Simulation summary

fcc Li | DFT-PBEsol | volume per atom: 20.2 A^3/atom [experiment: volume = 21.35 Å³/atom (diffraction)]
BaSrTi2O6 [Fm-3m], (111)-plane biaxial strain: -3% | DFT-PBEsol | calculated VBM–CBM gap: 1.71 eV [experiment: Ba0.5Sr0.5TiO3 (alloy, Pm-3m): optical gap = 3.05 eV (film, spin-coated at 5500 rpm on Si, annealed at 850 C, Tauc plot from reflectance)]
Cs2LiLaF6 [Fm-3m] | SevenNet-0 (machine-learned potential) | Voigt–Reuss–Hill shear modulus: 9.18 GPa | E_VRH: 25.19 GPa | elastic modulus C11: 36.32 GPa | elastic modulus C12: 31.06 GPa | elastic modulus C44: 19.72 GPa | VRH Poisson's ratio: 0.372
Ga2Al3P2As3 [Imm2] | revTPSS | volume per atom: 21.9 A^3/atom
TaNbP2 [Pmm2], (010)-plane biaxial strain: -1% | DFT-PBEsol | calculated VBM–CBM gap: 0.00 eV
NaLiCu2Se2 [Immm] | PBEsol+D3(BJ) | calculated minimum direct band gap: 0.804 eV
BaCoNiAs2 [I-4m2] | DFT-PBEsol | a-axis lattice constant: 3.965 angstrom | unit-cell parameter c: 12.26 angstrom | ρ: 6.979 g/cc | ⟨dNN⟩: 2.527 angstrom
B1 NaF, +1% [110] uniaxial strain | vdW-DF-cx | volume per atom: 13.2 A^3/atom [experiment: unstrained NaF (Fm-3m): volume = 12.49 Å³/atom (341 K, diffraction)]
LiAuCl2 [P3m1] | rSCAN | calculated VBM–CBM gap: 1.48 eV
SnGe2Si3N8 [Pm], (010)-plane biaxial strain: -2.4% | PET-MAD-S 1.6 (machine-learned potential) | strain energy: 16.87 meV/atom | average in-plane normal stress (+ tensile, − compressive): -9.603 GPa
Sn2Ge5Si [I-42m], (001)-plane biaxial strain: +2% | DFT (LDA) | volume per atom: 24.7 A^3/atom
CdSb2 [Pna2_1] | vdW-DF-C09 | K0: 43 GPa
HgZnTe2 [R3m], at the lattice parameters of CdZnTe2 | DFT (LDA) | lowest zone-centre optic mode frequency (negative when imaginary): 27.71 1/cm
CoZnO2 [P3m1], (0001)-plane biaxial strain: -2% | DFT-PBEsol (remark: not the ground state) | mean magnitude of the group velocity on the Fermi surface: 1.284 10⁵ m/s | spin polarization ratio near the Fermi energy: -51.18 % | largest atomic spin magnetic moment: 2.308 μ_B
L12 NbRu3 [Pm-3m], under an applied pressure of 7.5 GPa | DFT-r2SCAN | DOS near EF (about ±0.2 eV): 1.033 states/eV per atom | mean magnitude of the group velocity on the Fermi surface: 5.230 10⁵ m/s | Voigt–Reuss–Hill shear modulus: 145.0 GPa | E_VRH: 378.4 GPa | elastic modulus C11: 448.4 GPa | elastic modulus C12: 260.6 GPa
TaWN2 [Imm2], +1.5% biaxial strain in the (001) plane, other dimensions held | DFT-PBE | ⟨dNN⟩: 2.222 angstrom | distance from tantalum to the closest atom in its first coordination shell: 2.239 angstrom | maximum first-shell Ta–neighbour separation r_max: 2.242 angstrom
GaAl4As4Sb [R3m], -2.4% equibiaxial strain in (0001), other strain components zero | DFT-PBE (remark: doubtful: the gap is so narrow that the bands may be inverted) | electron effective mass: 0.09 mₑ
D022 TaGa3 | DFT (LDA) (remark: without LO-TO splitting) | highest phonon wavenumber at q = 0 (without LO–TO splitting): 232 1/cm
polar orthorhombic ZrO2, +1.5% [010] uniaxial strain | revTPSS | calculated minimum direct band gap: 4.113 eV [experiment: unstrained ZrO2 (monoclinic, P21/c): smallest direct gap = 5.3 eV (electron energy loss spectroscopy)]
Cs2PbCdBr6 [P4/mmm] | DFT-r2SCAN | E_form: -1.58 eV/atom
CdS [P6_3/mmc] | PBE+D3(BJ) | energy difference ΔE with respect to the wurtzite phase: 99.21 meV/atom
Ba2TiSnO6 [P4/mmm], (110)-plane biaxial strain: -1% | DFT-r2SCAN | a-axis lattice constant: 5.736 angstrom | unit-cell parameter c: 4.038 angstrom | ρ: 6.717 g/cc | ⟨dNN⟩: 2.162 angstrom | distance from titanium to the closest atom in its first coordination shell: 1.959 angstrom | maximum first-shell Ti–neighbour separation r_max: 2.019 angstrom
HfVTiN3 [P3m1] | DFT-PBE | DOS near EF (about ±0.2 eV): 0.481 states/eV per atom
LiNbO2 [P6_3/mmc], (0001)-plane biaxial strain: -1% | DFT-PBE | volume per atom: 9.5 A^3/atom [experiment: unstrained LiNbO2 (P63/mmc): volume = 9.66 Å³/atom (diffraction)]